- PCl3 (phosphorus(III) chloride) in #173, at a pressure of 0.5 GPa: PET-MAD-S 1.6+D3(BJ) (machine-learned potential) (remark: without LO-TO splitting) ω_max(Γ) 511 cm⁻¹
- Al2AgLiS4 in #82, using the LiAgAl2Se4 cell parameters: PET-MAD-S 1.6 (machine-learned potential) (remark: without LO-TO splitting) ω_max(Γ) 382 cm⁻¹
- ordered Mg0.5Hg0.5Se in #122: PET-OMat-S (machine-learned potential) (remark: without LO-TO splitting) ω_max(Γ) 272 cm⁻¹
- ZnCa2SSe2 in #36: DFT-PBEsol (remark: without LO-TO splitting) ω_max(Γ) 332 cm⁻¹
- Zn2Hg5S7 in #119: DFT-PBEsol (remark: without LO-TO splitting) ω_max(Γ) 287 cm⁻¹
- BiBa2O6 in #225: DFT-PBEsol (remark: without LO-TO splitting) ω_max(Γ) 526 cm⁻¹
- HfTi2SiC4 in P3m1, +1.6% biaxial strain in the (0001) plane, other dimensions held: r2SCAN+D3(BJ)-ATM (remark: without LO-TO splitting) ω_max(Γ) 809 cm⁻¹
- TlPS2Se2 in #1, using the InPS2Se2 cell parameters: DFT-r2SCAN (remark: without LO-TO splitting) ω_max(Γ) 533 cm⁻¹
- RhBaAsO6 in #149: DFT-PBEsol (remark: without LO-TO splitting) ω_max(Γ) 680 cm⁻¹
- Zr3S2Se4 in R3, +2% uniaxial strain along [0001]: rVV10 (remark: without LO-TO splitting) ω_max(Γ) 289 cm⁻¹
- SnCdAu2S4 in #121: PET-OMAD-S (machine-learned potential) (remark: without LO-TO splitting) ω_max(Γ) 299 cm⁻¹
- Zn3IrBa in #107: DFT-PBEsol (remark: without LO-TO splitting) ω_max(Γ) 215 cm⁻¹
- InV2 in #139, (001) plane strained biaxially by -1%: PET-MAD-S 1.6 (machine-learned potential) (remark: without LO-TO splitting) ω_max(Γ) 335 cm⁻¹
- PtRuO4 in #65, at a pressure of 2 GPa: SevenNet-0 (machine-learned potential) (remark: without LO-TO splitting) ω_max(Γ) 660 cm⁻¹
- RhCo3 in #221, using the Ir3Rh cell parameters: DFT-r2SCAN (remark: without LO-TO splitting) ω_max(Γ) 165 cm⁻¹
- As2Te3 (diarsenic tritelluride) in #62: rVV10 (remark: without LO-TO splitting) ω_max(Γ) 195 cm⁻¹; vs expt.: As2Te3 (alpha, monoclinic, C2/m): highest zone-centre phonon = 200 cm⁻¹ (powder, 300 K, Raman spectroscopy)
- Zn7S3Te4 in #44, sheared by +3% between the [001] and [100] axes: DFT-PBEsol (remark: without LO-TO splitting) ω_max(Γ) 322 cm⁻¹
- Ni2PtCo in #123: DFT-PBEsol (remark: without LO-TO splitting) ω_max(Γ) 253 cm⁻¹
- Y2NBi in P4/nmm: DFT-PBEsol (remark: without LO-TO splitting) ω_max(Γ) 503 cm⁻¹
- dehydroxylated pyrophyllite (Al2Si4O11) in P-1: MACE-MPA-0+D3(BJ) (machine-learned potential) (remark: without LO-TO splitting) ω_max(Γ) 1100 cm⁻¹
- ordered Sb2Te0.5Se2.5 in #8: r2SCAN+D3(BJ) (remark: without LO-TO splitting) ω_max(Γ) 205 cm⁻¹
- P2O3 in Fdd2: DFT-PBEsol (remark: without LO-TO splitting) ω_max(Γ) 963 cm⁻¹
- AlPt3 in #225, using the Cu3Al cell parameters: PET-OMat-S (machine-learned potential) (remark: without LO-TO splitting) ω_max(Γ) 346 cm⁻¹
- IrMoNbTi in #216: DFT-PBEsol (remark: without LO-TO splitting) ω_max(Γ) 250 cm⁻¹
- Zr5Zn in P-62m: DFT-r2SCAN (remark: without LO-TO splitting) ω_max(Γ) 198 cm⁻¹
- HfY2P3 in #164: PET-OMAD-S (machine-learned potential) (remark: without LO-TO splitting) ω_max(Γ) 341 cm⁻¹
- Sn4HfSe9Te in #156, using the HfPt4Se9Te cell parameters: r2SCAN+rVV10 (remark: without LO-TO splitting) ω_max(Γ) 274 cm⁻¹
- Sr2SiO4 in I4/mmm: rigid-ion Morse (force field) (remark: without LO-TO splitting) ω_max(Γ) 798 cm⁻¹
- β-mercury(II) sulfide in #216: LDA+SOC (remark: without LO-TO splitting) ω_max(Γ) 182 cm⁻¹; vs expt.: HgS (F-43m): highest zone-centre phonon = 177 cm⁻¹ (film, optical spectra)
- BaSi2 (barium silicide) in #191, uniaxial [11-20] strain of -1%: DFT (LDA) (remark: without LO-TO splitting) ω_max(Γ) 442 cm⁻¹; vs expt.: BaSi2 (orthorhombic, Pnma): highest zone-centre phonon = 486 cm⁻¹ (film, Raman microscopy)
- ZrTa2Si3C6 in #156: DFT-PBEsol (remark: without LO-TO splitting) ω_max(Γ) 758 cm⁻¹
- Al2RuRh in #225: DFT-PBEsol (remark: without LO-TO splitting) ω_max(Γ) 345 cm⁻¹